C5H10N10O2 (P-1): theory against experiment

Volume. Calculations give 9.92 Å³/atom with r²SCAN+rVV10, 10.63 Å³/atom with HSE06+D3(BJ), 10.14 Å³/atom with rVV10, 10.2 Å³/atom with r²SCAN+D3(BJ)-ATM, 10.39 Å³/atom with HSE06+D3 and 10.1 Å³/atom with r²SCAN+D3(BJ). In the lab it is 10.41 Å³/atom (100 K, diffraction).